Simulation summary

| crystal | space group | system | method | remark | result | experiment |
|---|---|---|---|---|---|---|
| orthorhombic Mg2Zn3S4Se | Imm2 | - | HSE06 hybrid DFT | - | V/N 21.7 Å3/atom | - |
| Ba2Mg6Sn3 | P-62m | - | DFT (PBEsol) | - | lowest q = 0 optical phonon frequency ν_opt (minus sign if imaginary) 69.27 1/cm | - |
| Cr3Al | Pm-3n | Pb substituting for Al, 1 in 8 | mBEEF | - | substitutional energy 2.82 eV | - |
| orthorhombic Zr3ZnO | Cmcm | - | SevenNet-0 (machine-learned potential) | - | compression modulus 200 GPa | - |
| orthorhombic silver aluminium oxide | - | (100) surface plane, 5.3 Å thin film | HSE06 hybrid DFT | - | ionization energy 6.21 eV | - |
| tetragonal Cu2MnSiSe4 | I-42m | boron on the silicon site, on 1 of 4 sublattice sites | vdW-DF-cx | doubtful: it includes the strain energy of another functional's geometry | substitutional energy 0.75 eV | - |
| orthorhombic Ba2CaPd3O6 | Fmmm | antimony on the palladium site (site 2 of 2), on 1 of 6 sublattice sites | AM05 | - | theoretical width of the largest electronic gap close to EF 0.354 eV; theoretical electronic gap between occupied and empty levels 0.354 eV | - |
| cubic Rb2MgMnF6 | Fm-3m | neutral fluorine monovacancy, supercell of 40 atoms | HSE06 hybrid DFT | - | theoretical width of the largest electronic gap close to EF 3.080 eV; theoretical electronic gap between occupied and empty levels 1.753 eV; total spin moment per cell 19 Bohr magnetons; maximum local spin moment 4.473 Bohr magnetons | - |
| cubic VCrIrSi | F-43m | (110) surface plane, 6.2 Å thin film | r2SCAN meta-GGA | doubtful | DOS within ~0.2 eV of EF 0.537 states/eV per atom; spin polarization near the Fermi level -27.58 %; maximum local spin moment 3.305 Bohr magnetons | - |
| Mo2STe3 | C2/m | sheet, 3 layers | r2SCAN meta-GGA | doubtful | ionization energy 5.00 eV | - |
| orthorhombic Ba3SiO | Pnma | sulfur on the oxygen site, on 1 of 8 sublattice sites | optB86b-vdW | - | theoretical width of the largest electronic gap close to EF 0.448 eV; theoretical electronic gap between occupied and empty levels 0.448 eV | undoped Ba3SiO (orthorhombic inverse perovskite, Pnma): band gap 0.62 eV (ceramic, 300 K, diffuse reflectance) |
| monoclinic Pt2S3Se | Cm | 2D sheet, 1 ML | r2SCAN+D3(BJ)+SOC | - | E_f -0.40 eV atom⁻¹ | - |
| WMo3C2 | P2 | neutral O interstitial, 24-atom cell | DFT (PBEsol) | - | DOS within ~0.4 eV of EF 0.567 states/eV per atom | - |
| YScAg4 | Cmmm | - | rev-vdW-DF2 | - | DOS within ~0.2 eV of EF 0.433 states/eV per atom | - |
| CaGeO3 perovskite | Pnma | (100) surface, 8.0 Å film | HSE06 hybrid DFT | - | electron affinity (EA) 3.72 eV | - |
| PdCu8 | - | (100) film, about 12 Å thick ({110} on the underlying cubic axes) | WC | - | workfunction 4.45 eV | - |
| triclinic Sr3In7Ga4 | P-1 | cadmium on the indium site (5-fold site), on 1 of 14 sublattice sites | HISS | - | DOS within ~0.4 eV of EF 0.298 states/eV per atom | - |
| CdZn3S3Se | P3m1 | - | DD-RSH-CAM | - | theoretical width of the largest electronic gap close to EF 2.252 eV; theoretical electronic gap between occupied and empty levels 2.252 eV | - |
| monoclinic YWN3 | C2/m | (010) surface plane, 3.6 Å thin film | r2SCAN meta-GGA | - | electron affinity (EA) 4.13 eV | - |
| hexagonal Hf4GaGeC2 | P-6m2 | yttrium on the hafnium site (site 2 of 2), on 1 of 16 sublattice sites | DFT (PBEsol) | - | substitutional energy 0.79 eV | - |
| monoclinic potassium dioxodithiomolybdate (K2MoO2S2) | C2/c | (001) surface plane, 4.1 Å thin film | HSEsol+SOC | - | ionization energy 6.29 eV | - |
| rhombohedral PtPdAgB | R3m | - | MGGAC | - | DOS within ~0.2 eV of EF 0.207 states/eV per atom; average Fermi velocity 7.878 10⁵ m/s | - |
| trigonal Sr3Fe2PbO9 | P-3m1 | - | r2SCAN meta-GGA | - | V/N 12.5 Å3/atom | - |
| monoclinic Ga4Al2P3Sb3 | Pm | neutral aluminum-on-gallium antisite defect (next to 3 P and 1 Sb), 24-atom cell, chemical potentials of the pure elements | PBEsol+D4 | - | E_form -0.24 eV | - |
| tetragonal RuIr3 | P4/mmm | (110) surface plane, 3.8 Å thin film | HSE06 hybrid DFT | - | theoretical VBM–CBM gap 0.00 eV | - |
| L10 CoNi | - | (110) surface plane, 8.6 Å thin film | rMGGAC | - | theoretical VBM–CBM gap 0.00 eV | - |
| TaNbC2 | I41/amd | (001) surface, 6.7 Å film | r2SCAN meta-GGA | - | surface energy 1.62 J/m^2 | - |
| trigonal HgSnSe | P3m1 | (11-20) surface plane, 6.2 Å thin film | HSE06 hybrid DFT | - | average distance from each atom to its closest neighbor 2.880 Å; distance between the top and bottom atomic planes of the slab 6.140 Å; minimum interatomic distance 2.662 Å | - |
| rhombohedral Ti2Si5C7 | R3m | phosphorus on the silicon site (site 2 of 5), doped with 5% phosphorus | r2SCAN meta-GGA | - | a-axis length 3.134 Å; c-axis lattice parameter 54.74 Å; average distance from the dopant site to its 4 nearest neighbors 1.841 Å; change in cell volume per atom -0.237 % | - |
| zincblende lithium chloride | - | cadmium on the lithium site, on 1 of 27 sublattice sites | HSE06 hybrid DFT | doubtful: it includes the strain energy of another functional's geometry | substitutional energy 3.73 eV | - |
| stannite Cu2CdSnS4 | I-42m | Ti substituting for Cd, 1 in 4 | HSE06 hybrid DFT | - | theoretical width of the largest electronic gap close to EF 0.239 eV; theoretical electronic gap between occupied and empty levels 0.000 eV; total spin moment per cell 0.000 Bohr magnetons; maximum local spin moment 0.003 Bohr magnetons | undoped Cu2CdSnS4 (I-42m): band gap 1.38 eV |
| CdZn5S5Se | R3 | neutral Cu interstitial, 24-atom cell | WC | doubtful | total spin moment per cell 0.324 Bohr magnetons; maximum local spin moment 0.057 Bohr magnetons | - |